cadmium chloride, 2D form / PBEsol / theoretical band gap 3.99 eV
Al2SeS, sheet, on the lattice of Ga2SeS / PBE (remark: doubtful) / conduction band minimum below the vacuum level 3.73 eV
CoPt in Pm-3m / PBE / density of electronic states g(E) within roughly 0.2 eV on either side of the Fermi level 1.625 states/eV per atom / avg. Fermi velocity v_F 2.536 10⁵ m/s / spin polarization ratio near the Fermi energy -86.49 % / maximum atom-resolved spin moment 1.967 μB [expt.: CoPt (CuAuI type, P4/mmm): ordered moment 1.6 μB (for Co, ordered)]
h-gallium telluride / LDA / ΔE_f -0.31 eV atom⁻¹ [expt.: GaTe (C2/m): formation enthalpy -78.8 kJ/mol (298 K, calorimetry)]
ordered ZnS0.8Se0.2 in Immm / MACE-MPA-0 (machine-learned potential) / ΔE_f -0.48 eV atom⁻¹
olivine lithium manganese phosphate, -1.5% uniaxial strain along [001] / PBEsol (remark: not the ground state) / unit cell dimension a 10.44 Å / b lattice parameter 6.093 Å / cell length c 4.649 Å / density ρ 3.525 g/cm3 / avg. NN distance r_NN 1.706 Å / shortest bond length from O to its first coordination sphere 1.532 Å [expt.: LiMnPO4 (Pnma): a = 10.46, b = 6.1, c = 4.744 Å (diffraction, on the paper's own axes); unstrained LiMnPO4 (lithiophilite, Pnma): density 3.34 g/cm³]
Br6CuRb2Sb in P-3m1 / PBEsol / cell volume per atom 31.2 Å³ per atom
NiAs-type MoN in P63/mmc, +1.6% biaxial strain in the (11-20) plane / PBEsol / cell volume per atom 10.0 Å³ per atom [expt.: unstrained MoN (P63mc): volume 10.01 Å³/atom (diffraction)]
CdNSe3 in C2/m / PBE+D3(BJ) / ΔE_f 0.29 eV atom⁻¹
zinc sulfide in P63mc, +4.5% biaxial strain in the (0001) plane, other dimensions held / PBEsol / electron effective mass m* 0.15 mₑ [expt.: unstrained ZnS (phase not stated): electron mass 0.28 m_e (at Γ)]
HfNi6Ta in P-6m2 / MACE-MPA-0 (machine-learned potential) / lowest q = 0 optical phonon frequency ν_opt (minus sign if imaginary) 84.93 cm-1
ordered Sc0.5In0.5N in P4/mmm / PBEsol / electron effective mass m* 0.08 mₑ
AsSiW in P4/nmm / PBE / ΔE_f -0.07 eV atom⁻¹
orthorhombic tridymite (silica) in C2221, +1.5% uniaxial strain along [100], other dimensions held / non-SCC DFTB (tight binding) / strain energy per atom 0.596 meV/atom / σ (uniaxial, tension positive) 0.925 GPa
AlB3N4 in Imm2, at 6 GPa / PBE+D3(BJ) / theoretical band gap 2.97 eV
bromide of Millon's base in R3m, at 8 GPa / PET-OMat-S+D3(BJ) (machine-learned potential) / lowest q = 0 optical phonon frequency ν_opt (minus sign if imaginary) 17.54 cm-1